Task: estimate the DFT (PBE) result for trigonal TiSiC2 (space group P3m1, trigonal).
Answer: lattice constant a 3.197 Å, lattice constant c 16.01 Å, density 3.514 g/cm³ and mean distance to the nearest neighbour 1.949 Å

Task: estimate the DFT (r2SCAN) result for orthorhombic BaI2 (space group Pnma, orthorhombic) ((001) plane strained biaxially by +4.5%).
Answer: volume 45.5 Å³ per atom
As measured, unstrained BaI2 (Pnma) has a volume of 42.18 Å³/atom (diffraction).

Task: estimate the DFT (r2SCAN) result for rhombohedral CdHgSTe (space group R3m, rhombohedral) ((0001) plane strained biaxially by +3%).
Answer: energy relative to the unstrained cell 12.40 meV/atom and mean in-plane stress, positive in tension 2.092 GPa

Task: estimate the DFT (PBEsol) result for B2 W0.5Mo0.5.
Answer: density 14.99 g/cm³ and mean distance to the nearest neighbour 2.720 Å

Task: estimate the DFT (PBEsol) result for rhombohedral Ba3IrMn2O9 (space group R3m, rhombohedral).
Answer: volume 13.0 Å³ per atom

Q: What does DFT-LDA give for orthorhombic Cs2Pb2Cl3Br3 (space group Pmmm, orthorhombic) (+2.4% [010] uniaxial strain, lateral dimensions fixed)?
A: The hole mass (harmonic mean over directions) is 0.161 m_e.

Q: What does DFT (PBEsol) give for YScAlN3 (space group P3m1) (+1.5% biaxial strain in the (0001) plane, other dimensions held)?
A: The mean distance to the nearest neighbour is 2.234 Å, the shortest distance from N to its first shell of neighbours is 2.168 Å and the longest distance from N to its first shell of neighbours is 2.360 Å.

Q: What does LAK give for SnSi7C8 (space group Cm) (+4.5% shear strain between [001] and [010])?
A: The hole mass (harmonic mean over directions) is 0.724 m_e.